In4Ga3AlAs8 (P-4m2), -3% uniaxial strain along [110] by r²SCAN -> mean atomic volume 25.3 Å^3/atom
CrCo5 (P-62m) by GGA-PBEsol (remark: doubtful) -> mean atomic volume 10.2 Å^3/atom
Pd₃Ni₂Co₄ (#71) by r²SCAN -> mean atomic volume 12.3 Å^3/atom
AsS (#186) by rev-vdW-DF2 -> mean atomic volume 24.3 Å^3/atom [expt.: AsS (P21/c): volume 25.09 Å³/atom (diffraction)]
ScLu₃Ge₄ (#8), (010) biaxial strain, ε = +2% by MACE-MPA-0 (machine-learned potential) -> mean atomic volume 21.6 Å^3/atom
Ti₃S₄Te₂ (#12) by HSE06+D3(BJ) -> mean atomic volume 21.0 Å^3/atom
AuCu3-type Sn₃Y (#221) by GGA-PBEsol -> mean atomic volume 25.1 Å^3/atom
Pt₅IrWTa (#38) by HSE06 -> mean atomic volume 15.2 Å^3/atom